First-principles data

At the PET-OMAD-S+D3(BJ) (machine-learned potential) level, Cs$_{2}$SnCl$_{2}$I$_{2}$ in I4/mmm shows a formation energy of -1.61 eV/atom. According to DFT-PBEsol, NiWP2 in P63/mmc has a formation energy of -0.57 eV/atom. According to DFT-r2SCAN, wurtzite beryllium telluride (-0.75% biaxial strain in the (11-20) plane) (remark: without LO-TO splitting) has a highest zone-center phonon frequency of 512 cm-1. Experimentally, BeTe (F-43m) has a highest zone-centre phonon of 461 cm⁻¹ (film, Raman scattering). According to HSE06+BSE, SrMgSSe in R3m has a refractive index at 589 nm with excitons of 2.545. According to PET-OMAD-S+D3(BJ) (machine-learned potential), AsPO$_{2}$F$_{6}$ in P$\bar{1}$ has a volume of 13.5 Å³/atom. At the DFT-r2SCAN level, Nb3Au2 in I4/mmm shows a resistivity times mean free path, ρλ (along c) of 17.44 10⁻¹⁶ Ω m². According to AM05, Au$_{2}$AlBSe$_{4}$ in I$\bar{4}$ has a mean electron effective mass of 0.07 m_e. At the DFT-HSE06 level, HfZr$_{3}$Pd$_{2}$ in P4mm shows an elastic constant C33 of 150.3 GPa, an elastic constant C44 of 63.79 GPa, a Poisson's ratio (Hill average) of 0.324, a longitudinal speed of sound in a polycrystal of 4.660 km/s, a transverse speed of sound in a polycrystal of 2.376 km/s and an elastic Debye temperature of 292.6 K. At the r2SCAN+SOC level, CuAu in P$\bar{3}$m1 shows a volume of 14.8 Å³/atom. When CuAu (P4/mmm) is measured, the volume is 14.39 Å³/atom (diffraction). According to r2SCANh, CuIrS$_{2}$ in P2$_{1}$/m (remark: doubtful) has a calculated band gap of 1.83 eV. According to DFT-r2SCAN, L12 Ni$_{3}$Ge in Pm$\bar{3}$m (-4.5% biaxial strain in the (111) plane) has a volume of 10.4 Å³/atom. At the HISS level, beta-AgMgSb in P4/nmm shows a density of states within about 0.4 eV of the Fermi level of 0.227 states/eV per atom. At the rev-vdW-DF2 level, PtBr$_{2}$ClI in C2/m shows a volume of 27.6 Å³/atom. According to r2SCAN+D3(BJ), Sc2CF2 in R-3m (+2.25% biaxial strain in the (0001) plane, other dimensions held) has an energy relative to the unstrained cell of 12.84 meV/atom and a mean in-plane stress, positive in tension of 6.750 GPa. At the DFT-r2SCAN level, BaMoF$_{6}$ in R$\bar{3}$ (remark: doubtful: the run may have ended in a false, metastable or unconverged electronic or spin state) shows a density of states within about 0.2 eV of the Fermi level of 0.745 states/eV per atom. According to HSEsol+SOC, CsAgO$_{2}$ in C2/c has a calculated band gap of 2.99 eV. According to DFT (LDA), Zr$_{2}$MoTiSi$_{4}$ in Pm has a density of states within about 0.2 eV of the Fermi level of 0.587 states/eV per atom. At the DFT-HSE06 level, FeSbS in Pmn2$_{1}$ shows a net magnetic moment of 0.39 μB/atom. According to DFT-r2SCAN, LaSc3 in Cmmm has a volume of 27.2 Å³/atom. At the SevenNet-0 (machine-learned potential) level, Cs$_{2}$NaTlF$_{6}$ in Fm$\bar{3}$m shows a volume of 19.3 Å³/atom. At the MS2 level, TiRu2Ge in P4/mmm shows a formation energy of -0.72 eV/atom. At the DFT (LDA) level, Sn2BiSbSe5 in R3m shows a formation energy of -0.30 eV/atom. According to DFT-r2SCAN, post-perovskite MgGeO3 in Cmcm has a volume of 9.1 Å³/atom. Experiment gives MgGeO3 (C2/c) a volume of 10.88 Å³/atom (293 K, diffraction). According to PET-OMat-S (machine-learned potential), SnC$_{6}$Si in P3m1 has a shear modulus (Hill average) of 94.36 GPa, a Young's modulus (Hill average) of 245.0 GPa, an elastic constant C11 of 312.1 GPa, an elastic constant C12 of 117.7 GPa, an elastic constant C13 of 129.8 GPa and an elastic constant C33 of 478.6 GPa. According to PET-OMat-S (machine-learned potential), BaSrPt$_{2}$Ga$_{2}$Sn$_{4}$ in Amm2 has a formation energy of -0.66 eV/atom. According to DFT-r2SCAN, Ti$_{2}$BC in Amm2 (remark: without LO-TO splitting) has a highest zone-center phonon frequency of 670 cm-1. According to DFT-r2SCAN, VIr$_{2}$Rh in P4/mmm (+2% biaxial strain in the (110) plane) has a density of states within about 0.2 eV of the Fermi level of 0.511 states/eV per atom, a mean Fermi velocity of 5.060 10⁵ m/s, an energy relative to the unstrained cell of 23.24 meV/atom and a mean in-plane stress, positive in tension of 13.04 GPa. At the DFT-r2SCAN level, In$_{3}$BNSb$_{3}$ in R3m shows a lowest optical phonon at the zone centre (negative if imaginary) of 27.74 cm⁻¹. At the DFT-PBEsol level, Ba$_{2}$Sn in I4/mmm (remark: without LO-TO splitting) shows a highest zone-center phonon frequency of 94 cm-1. At the DFT-PBEsol level, RbZnP in P$\bar{6}$m2 shows an elastic constant C13 of 8.93 GPa, an elastic constant C33 of 57.43 GPa, an elastic constant C44 of 15.81 GPa, a Poisson's ratio (Hill average) of 0.223, a longitudinal speed of sound in a polycrystal of 4.362 km/s and a transverse speed of sound in a polycrystal of 2.605 km/s. According to DFT-PBEsol, NaAlO2 in I-42d has a volume of 12.2 Å³/atom. At the DFT-r2SCAN level, HfVC in Fmmm shows a density of states within about 0.2 eV of the Fermi level of 0.586 states/eV per atom, a Drude plasma energy (mean over directions) of 4.316 eV and a resistivity times mean free path, ρλ (mean over directions) of 10.81 10⁻¹⁶ Ω m².